{"formula": "orthorhombic ordered BaMg0.5Cd0.5Te2", "sg": "Pmc21", "xc": "DFT (r2SCAN)", "V/N [A^3/atom]": 37.4}
{"formula": "cubic Li2MgPb", "sg": "F-43m", "xc": "DFT (PBEsol)", "V/N [A^3/atom]": 20.1, "experiment": "Li2MgPb (Fm-3m): volume = 19.49 Å³/atom (diffraction)"}
{"formula": "rhombohedral RaZr4S8", "sg": "R3m", "xc": "DFT (r2SCAN)", "V/N [A^3/atom]": 28.3}
{"formula": "tetragonal LiMgGa2", "sg": "P4/mmm", "xc": "DFT (LDA)", "V/N [A^3/atom]": 16.0}
{"formula": "β-SeO2", "sg": "Pmc21", "xc": "optB86b-vdW", "V/N [A^3/atom]": 14.2, "experiment": "SeO2 (P42/mbc): volume = 14.75 Å³/atom (286 K, diffraction)"}
{"formula": "tetragonal Li2CaMg2Tl5", "sg": "P4/mmm", "xc": "DFT (PBEsol)", "V/N [A^3/atom]": 23.1}
{"formula": "tetragonal Ce2SbON", "sg": "P42/mmc", "xc": "DFT (r2SCAN)", "V/N [A^3/atom]": 20.1}
{"formula": "orthorhombic CsLiThTe3", "sg": "Cmcm", "xc": "DFT (r2SCAN)", "V/N [A^3/atom]": 38.6}